{"formula": "AlCuRu2", "sg": "P4mm", "xc": "DFT-r2SCAN", "DOS within ~0.2 eV of EF [states/eV per atom]": 0.577, "mean magnitude of the group velocity on the Fermi surface [10⁵ m/s]": 2.375, "isotropically averaged Drude plasma energy [eV]": 3.035, "in-plane Drude plasma frequency [eV]": 3.223, "Drude ħω_p (c-axis component) [eV]": 2.620, "(ρλ)_avg over directions [10⁻¹⁶ Ω m²]": 22.08}
{"formula": "BaMg3Te4", "sg": "Pm-3m", "xc": "DFT-PBEsol", "formation energy per atom [eV/atom]": -0.8}
{"formula": "Ag3SeF2", "sg": "Immm", "xc": "DFT-r2SCAN", "theoretical E_gap [eV]": 0.0}
{"formula": "Y2C electride", "sg": "R-3m", "case": "under +4.5% shear between [11-20] and [1-100]", "xc": "r2SCAN+SOC", "DOS within ~0.2 eV of EF [states/eV per atom]": 0.754, "mean magnitude of the group velocity on the Fermi surface [10⁵ m/s]": 2.370}
{"formula": "Al4Co2Fe", "sg": "I4/mmm", "xc": "PBEsol+SOC", "magnetic moment [μ_B/atom]": 0.0}
{"formula": "TaN", "sg": "P-62m", "lab value": "volume 11.34 Å³/atom (diffraction)", "xc": "OFR2", "mean atomic volume [Å³ per atom]": 11}
{"formula": "HfAl2MgO6", "sg": "R3", "xc": "MACE-MPA-0 (machine-learned potential)", "mean atomic volume [Å³ per atom]": 10}
{"formula": "AlGa5In2N8", "sg": "P3m1", "xc": "DFT-PBEsol", "mean atomic volume [Å³ per atom]": 12}
{"formula": "Sn2CdAs2", "sg": "R-3m", "xc": "optB86b-vdW", "DOS within ~0.2 eV of EF [states/eV per atom]": 0.291}
{"formula": "Ga2In2Sc4SrBa", "sg": "Amm2", "xc": "DFT-r2SCAN", "theoretical density [g cm⁻³]": 4.559, "average distance from each atom to its closest neighbor [Å]": 2.982, "unit-cell parameter a [Å]": 6.611, "unit-cell parameter b [Å]": 6.618, "lattice parameter c [Å]": 12.88, "mean bond length between the Sc site and its 8 nearest neighbours [Å]": 3.134}
{"formula": "WTaS4", "sg": "P-6m2", "xc": "r2SCAN+D3(BJ)", "mean atomic volume [Å³ per atom]": 19}
{"formula": "AlBN2", "sg": "Pm", "case": "+1.5% biaxial strain in (100), no Poisson relaxation", "xc": "DFT (LDA)", "theoretical E_gap [eV]": 1.5}